Computed values

We ran DFT-r2SCAN on Zr4NiGaN2 (P-6m2, No. 187) (-0.75% (0001) biaxial strain) and found that its unit-cell edge length a is 3.238 Å, its cell length c is 13.54 Å, its ρ_calc is 7.043 g cm⁻³, its average nearest-neighbor distance ⟨dNN⟩ is 2.405 Å, its smallest first-neighbour distance of nickel is 2.692 Å and its longest center-to-vertex distance in the Ni coordination polyhedron is 2.692 Å.

We ran DFT-r2SCAN on In4Al3As6Sb (R3m) and found that its unit-cell edge length a is 4.238 Å, its cell length c is 72.66 Å, its ρ_calc is 4.899 g cm⁻³ and its average nearest-neighbor distance ⟨dNN⟩ is 2.536 Å.

When TaNb10 (C2/m, No. 12) (pressure: 5 GPa) is calculated with DFT-r2SCAN, the unit-cell edge length a is 16.68 Å, the b is 3.268 Å, the cell length c is 7.314 Å, the ρ_calc is 9.576 g cm⁻³, the average nearest-neighbor distance ⟨dNN⟩ is 2.824 Å and the smallest first-neighbour distance of niobium is 2.817 Å.

We ran DFT-r2SCAN on Cd3Hg3S2Te4 (P3m1) and found that its unit-cell edge length a is 4.490 Å, its cell length c is 22.07 Å, its ρ_calc is 6.523 g cm⁻³ and its average nearest-neighbor distance ⟨dNN⟩ is 2.700 Å.

We ran DFT-r2SCAN on Nb2MoGe2Si4 (C2, No. 5) (pressure: 6 GPa) and found that its unit-cell edge length a is 4.727 Å, its b is 8.261 Å, its cell length c is 6.557 Å, its ρ_calc is 6.996 g cm⁻³, its average nearest-neighbor distance ⟨dNN⟩ is 2.545 Å and its avg. NN distance at the Nb site (10 neighbors) is 2.687 Å.

We ran DFT-r2SCAN on Ba2Au2Zn (C2/m) (-1.6% biaxial strain in the (001) plane) and found that its unit-cell edge length a is 11.96 Å, its b is 4.498 Å, its cell length c is 12.43 Å, its ρ_calc is 8.082 g cm⁻³, its average nearest-neighbor distance ⟨dNN⟩ is 2.945 Å and its smallest first-neighbour distance of barium is 3.391 Å.

When HfZrMo4O16 (C2, No. 5) (+0.5% (001) biaxial strain) is calculated with DFT-r2SCAN, the unit-cell edge length a is 11.56 Å, the b is 7.896 Å, the cell length c is 7.456 Å, the ρ_calc is 5.272 g cm⁻³, the average nearest-neighbor distance ⟨dNN⟩ is 1.830 Å and the smallest first-neighbour distance of hafnium is 2.114 Å.

We ran DFT-r2SCAN on hexagonal La2O2S (+4.5% (0001) biaxial strain) and found that its unit-cell edge length a is 4.237 Å, its cell length c is 6.689 Å, its ρ_calc is 5.460 g cm⁻³, its average nearest-neighbor distance ⟨dNN⟩ is 2.472 Å, its smallest first-neighbour distance of oxygen is 2.319 Å and its longest center-to-vertex distance in the O coordination polyhedron is 2.521 Å. Experimentally, unstrained La2O2S (hexagonal, P-3m1) has a density of 5.81 g/cm³. Experimentally, unstrained La2O2S (P-3m1) has a = 4.049, c = 6.939 Å (single crystal).

When CuAu-ordered Ga2PAs (+2% (001) biaxial strain) is calculated with DFT-PBEsol, the unit-cell edge length a is 4.001 Å, the cell length c is 5.444 Å, the ρ_calc is 4.675 g cm⁻³, the average nearest-neighbor distance ⟨dNN⟩ is 2.406 Å, the smallest first-neighbour distance of arsenic is 2.448 Å and the longest center-to-vertex distance in the As coordination polyhedron is 2.448 Å.

When SnSiGeO6 (P1, No. 1) is calculated with DFT-r2SCAN, the unit-cell edge length a is 4.878 Å, the b is 5.184 Å, the cell length c is 5.754 Å, the ρ_calc is 4.051 g cm⁻³, the average nearest-neighbor distance ⟨dNN⟩ is 1.698 Å and the smallest first-neighbour distance of silicon is 1.614 Å.

We ran DFT-HSE06 on WO3 (P-42_1m, No. 113) (+0.5% (110) biaxial strain) and found that its unit-cell edge length a is 7.562 Å, its cell length c is 3.910 Å, its ρ_calc is 6.888 g cm⁻³, its average nearest-neighbor distance ⟨dNN⟩ is 1.783 Å, its smallest first-neighbour distance of oxygen is 1.756 Å and its longest center-to-vertex distance in the O coordination polyhedron is 2.010 Å. Experiment gives unstrained WO3 (P21/c) a density of 7.16 g/cm³ (specific gravity).

We ran rVV10 on C28H15N5 (P-1, No. 2) (pressure: 1 GPa) and found that its unit-cell edge length a is 6.497 Å, its b is 8.098 Å, its cell length c is 17.87 Å, its ρ_calc is 1.522 g cm⁻³, its average nearest-neighbor distance ⟨dNN⟩ is 1.171 Å and its smallest first-neighbour distance of nitrogen is 1.019 Å.

We ran r2SCAN+D3(BJ) on HfTiVSe6 (Cm, No. 8) (uniaxial [010] strain of +3%) and found that its unit-cell edge length a is 13.47 Å, its b is 3.679 Å, its cell length c is 8.668 Å, its ρ_calc is 6.098 g cm⁻³, its average nearest-neighbor distance ⟨dNN⟩ is 2.543 Å and its smallest first-neighbour distance of hafnium is 2.609 Å.

When half-Heusler ThRhSb is calculated with DFT-r2SCAN, the unit-cell edge length a is 6.705 Å, the ρ_calc is 10.06 g cm⁻³ and the average nearest-neighbor distance ⟨dNN⟩ is 2.903 Å. In the lab, it shows a = 6.663 Å (MgAgAs type).

We ran r2SCAN+D3(BJ) on Sb3AsS3 (R-3m) and found that its unit-cell edge length a is 3.918 Å, its cell length c is 78.96 Å, its ρ_calc is 5.091 g cm⁻³, its average nearest-neighbor distance ⟨dNN⟩ is 2.700 Å, its smallest first-neighbour distance of antimony is 2.658 Å and its longest center-to-vertex distance in the Sb coordination polyhedron is 2.888 Å.

We ran DFT-r2SCAN on NbTe4 (P4/mcc) and found that its unit-cell edge length a is 6.599 Å, its cell length c is 6.940 Å, its ρ_calc is 6.631 g cm⁻³, its average nearest-neighbor distance ⟨dNN⟩ is 2.900 Å, its smallest first-neighbour distance of tellurium is 2.900 Å and its longest center-to-vertex distance in the Te coordination polyhedron is 2.969 Å. As measured, it has a = 6.499, c = 6.837 Å (subcell of superstructure).

When Nb2Re2S5Te3 (P3m1, No. 156) (+2% (0001) biaxial strain) is calculated with r2SCAN+D3(BJ), the unit-cell edge length a is 3.439 Å, the cell length c is 24.79 Å, the ρ_calc is 7.202 g cm⁻³, the average nearest-neighbor distance ⟨dNN⟩ is 2.540 Å, the smallest first-neighbour distance of rhenium is 2.394 Å and the longest center-to-vertex distance in the Re coordination polyhedron is 2.684 Å.

We ran DFT-r2SCAN on La2Ni4CuSi3 (P-4m2, No. 115) (-1% (110) biaxial strain) and found that its unit-cell edge length a is 4.127 Å, its cell length c is 9.395 Å, its ρ_calc is 6.855 g cm⁻³, its average nearest-neighbor distance ⟨dNN⟩ is 2.509 Å, its smallest first-neighbour distance of copper is 2.391 Å and its longest center-to-vertex distance in the Cu coordination polyhedron is 2.391 Å.

When SiMnSe4 (C2/m) (+1% biaxial strain in the (100) plane) is calculated with rVV10, the unit-cell edge length a is 13.08 Å, the b is 3.588 Å, the cell length c is 6.319 Å, the ρ_calc is 5.089 g cm⁻³, the average nearest-neighbor distance ⟨dNN⟩ is 2.506 Å and the smallest first-neighbour distance of selenium is 2.504 Å.

When a freestanding sheet of TaSSe is calculated with DFT-r2SCAN, the unit-cell edge length a is 3.403 Å, the average nearest-neighbor distance ⟨dNN⟩ is 2.515 Å and the thickness t measured between outermost atomic centres is 3.206 Å.

When LuCu2Si (Cmcm, No. 63) is calculated with DFT-r2SCAN, the unit-cell edge length a is 3.931 Å, the b is 9.788 Å, the cell length c is 6.430 Å, the ρ_calc is 8.865 g cm⁻³, the average nearest-neighbor distance ⟨dNN⟩ is 2.534 Å and the smallest first-neighbour distance of lutetium is 2.808 Å.

When W2CoAg (Pmm2, No. 25) (pressure: 4 GPa) is calculated with DFT-r2SCAN, the unit-cell edge length a is 2.687 Å, the b is 4.390 Å, the cell length c is 4.868 Å, the ρ_calc is 15.45 g cm⁻³ and the average nearest-neighbor distance ⟨dNN⟩ is 2.672 Å.

We ran DFT-HSE06 on B-Ta2O5 (C2/c) (+1% biaxial strain in the (001) plane) and found that its unit-cell edge length a is 12.95 Å, its b is 4.922 Å, its cell length c is 5.498 Å, its ρ_calc is 8.616 g cm⁻³, its average nearest-neighbor distance ⟨dNN⟩ is 1.895 Å and its smallest first-neighbour distance of oxygen is 1.837 Å. As measured, Ta2O5 (C2/c) has a = 12.785, b = 4.854, c = 5.528 Å (X-ray powder diffraction, on the paper's own axes). As measured, unstrained Ta2O5 (phase not stated) has a density of 8.2 g/cm³ (given as specific gravity).

We ran DFT-r2SCAN on Ta3MoC4 (Pm-3m) and found that its unit-cell edge length a is 4.444 Å, its ρ_calc is 12.99 g cm⁻³ and its average nearest-neighbor distance ⟨dNN⟩ is 2.222 Å.